| Crystal | Symmetry | System | Theory | Remark | Computed band gap [eV] | experiment |
|---|---|---|---|---|---|---|
| CdGeO6Te(11-20) surface | P312 | 7.6 Å film | r2SCAN | - | 1.26 | - |
| Sb4S3Te3 | P2/m | - | HSE06+D3(BJ) | - | 0.00 | - |
| Co3Zn | R-3m | (11-20) surface, 5.0 Å film | HISS | - | 0.00 | - |
| IrNi5(10-10) surface | P-62m | 3.8 Å film | HSE03 | - | 0.00 | - |
| Fe4Pt2Pd2Ni | C2/m | - | HSE06 | - | 0.00 | - |
| copper gallium ditelluride (CuGaTe2) | P3m1 | (11-20) slab, 4.2 Å film | HSE06 | - | 2.53 | bulk CuGaTe2 (chalcopyrite, I-42d): band gap = 1.24 eV (direct) |
| AsNb2Ti(110) surface | I-4 | 14.4 Å film | HSE06 | - | 0.00 | - |
| Al6Au2Pd(100) surface | Immm | 8.5 Å film | HSE06 | - | 0.00 | - |
| GaZr2(10-10) surface | P63/mmc | 16.7 Å film | PBEsol | - | 0.00 | bulk GaZr2 (C16, I4/mcm): band gap = 0 eV (a metal, no gap) |
| Ga2MoTa2 | P4/mbm | - | PBEsol | - | 0.00 | - |
| AgHgRbTe2(100) surface | C2/m | 13.7 Å film | PBEsol | - | 0.37 | - |
| Y5Ru4Ni | P4/mmm | (110) surface, 9.5 Å film | HISS | - | 0.00 | - |
| HfS4W | P21 | - | HSEsol | - | 0.00 | - |
| Co2Ga5La(010) surface | Immm | 17.1 Å film | HSE06 | - | 0.00 | - |
| lutetium sesquitelluride (Lu2Te3) | Fddd | (001) slab, 18.9 Å film | HISS+SOC | - | 1.39 | - |
| BaF8Sn2V(010) surface | P-1 | 16.5 Å film | HSE06 | - | 2.03 | - |
| Mo2Se3Te | P-1 | - | HISS | - | 0.00 | Mo2Se3Te (alloy, P63/mmc): optical gap = 1.42 eV (1 layer, photoluminescence peak) |
| H4K2Mg(001) surface | I4/mmm | 20.1 Å film | PBEsol | doubtful: the cell may not be fully relaxed | 2.97 | - |
| Cu3Ga2Y(10-10) surface | P63/mmc | 7.1 Å film | LDA | - | 0.00 | - |
| Mo2V3W3(100) surface | Immm | 6.1 Å film | HSE06 | - | 0.00 | - |
| HfSe8TaTi2 | C2/m | - | HSE06+D3(BJ) | - | 0.00 | - |
| Al3Cd2Ir2Sn | Cm | - | SOGGA | - | 0.00 | - |
| AuPd5(100) surface | C2/m | 11.3 Å film | MVS | - | 0.00 | - |
| SrAgIn2Sn | I4mm | (100) surface, 6.9 Å film | WC | - | 0.00 | - |
| Cr2MnZnF8 | C2/m | (100) surface, 6.8 Å film | PBEsol+DMFT | not the ground state | 3.31 | - |
| Co2PtNiCu4 | P3m1 | (11-20) surface, 5.1 Å film | HSE06 | - | 0.00 | - |
| Mg5In4Al | P4/mmm | (110) surface, 4.5 Å film | LDA | - | 0.00 | - |
| NiZn5 | Amm2 | - | WC | - | 0.00 | - |
| Al3Rh(0001) surface | P63/mmc | 3.9 Å film | HSE06 | - | 0.00 | - |
| AlInS2 | Pmn21 | - | r2SCAN50 | - | 4.62 | - |
| Al6As2NP3 | Pm | - | PBE0 | - | 1.52 | - |
| Cu4GaPd7(10-10) surface | P-3m1 | 11.0 Å film | HSE06 | - | 0.00 | - |